Calculated properties

Formula  Symmetry  System  Functional  Remark  Result  experiment
BaSr2Hf3O9  P4/mmm  -  optB88-vdW  doubtful  orientationally averaged effective hole mass (harmonic average) 1.285 mₑ  -
Al8P7As  R3m  -  r2SCAN  doubtful: it includes the strain energy of another functional's geometry  ΔEf -0.7 eV/atom  -
In₃GaP₂As₂  R3m  -  r2SCAN  -  elastic Debye temperature θD 294.3 K  -
Cd₂Zn₃S₄Se  R3m  -  Stillinger-Weber (force field)  -  V/N 22 Å^3/atom  -
WSSe  -  2D slab, under an in-plane biaxial strain of +0.8%  Stillinger-Weber (force field)  -  E_strain 1.800 meV/atom; avg. in-plane σ2D (tension > 0) 1.181 N/m  -
InGaN₂  Cm  -  PET-OMAD-S (machine-learned potential)  -  V/N 13 Å^3/atom  -
epsilon-CoSi  -  under biaxial strain of +3.6% in the (001) plane  PBE  -  V/N 11 Å^3/atom  -
MoGeSi  Cm  -  MACE-MPA-0 (machine-learned potential)  -  V/N 15 Å^3/atom  -
CdNi₂O₄  Fd3̄m  -  LDA  -  magnetic moment 0.3 Bohr magnetons per atom  -
BaHfN2  R3m  -  r2SCAN  -  calculated band gap Eg 2.1 eV  BaHfN2 (P4/nmm): band gap = 2.17 eV (polycrystal, optical absorption edge)
Cd4SeTe3  P3m1  +1% biaxial strain in the (0001) plane  HSE06@PBE  -  calculated band gap Eg 1.0 eV  -
HfSiO₄  C2  under an applied pressure of 4 GPa  PBEsol  -  ρ_calc 5.460 g/cm³; avg. NN distance rNN 1.695 angstrom; mean bond length between the Hf site and its 4 nearest neighbours 1.992 angstrom  HfSiO4 (hafnon (zircon type), I41/amd) at ambient pressure: density = 6.97 g/cm³
α-cristobalite SiO₂  -  -  r2SCAN  -  orientationally averaged effective hole mass (harmonic average) 1.797 mₑ  -
Pb₃Si₃N₈  P6̄  -  PBE  doubtful: it includes the strain energy of another functional's geometry  ΔEf 0.2 eV/atom  -
CuPt-ordered In₂AsSb  -  -  LDA  -  ΔEf -0.1 eV/atom  -
Cr₂Tl  I4/mmm  +0.5% uniaxial deformation along [001]  LDA  -  V/N 14 Å^3/atom  -
Sr₂PdMgO₄  P4/mmm  -  SevenNet-0 (machine-learned potential)  -  V/N 18 Å^3/atom  -
orthorhombic SrH₂  -  -  PBE  without LO-TO splitting  maximum zone-center phonon frequency (no LO-TO splitting) 1038 1/cm  -
WPF  P6̄m2  -  LAK  doubtful: it includes the strain energy of another functional's geometry  ΔEf -0.4 eV/atom  -
Sn₃GeO₈  C2/m  under biaxial strain of -3% in the (001) plane  rigid-ion Morse (force field)  -  E_strain 24.25 meV/atom; average in-plane normal stress (+ tensile, − compressive) -11.77 GPa  -
Ge2SSe  R-3m  -  LDA  doubtful: it includes the strain energy of another functional's geometry  ΔEf -0.3 eV/atom  -
Ir2RhCoAl4  P4/mmm  -  RPBE  doubtful: it includes the strain energy of another functional's geometry  ΔEf -0.9 eV/atom  -
CdI₂  R3̄m  -  r²SCAN+rVV10  -  V/N 36 Å^3/atom  CdI2 (P3m1): volume = 35.47 Å³/atom (diffraction)
SiGe  P6̄m2  -  LDA  -  Hill-averaged shear modulus GH 57.63 GPa; Young's modulus (Voigt–Reuss–Hill average) 141.1 GPa; elastic tensor component C11 169.7 GPa; elastic tensor component C12 54.34 GPa; elastic tensor component C13 30.03 GPa; elastic tensor component C33 200.3 GPa  -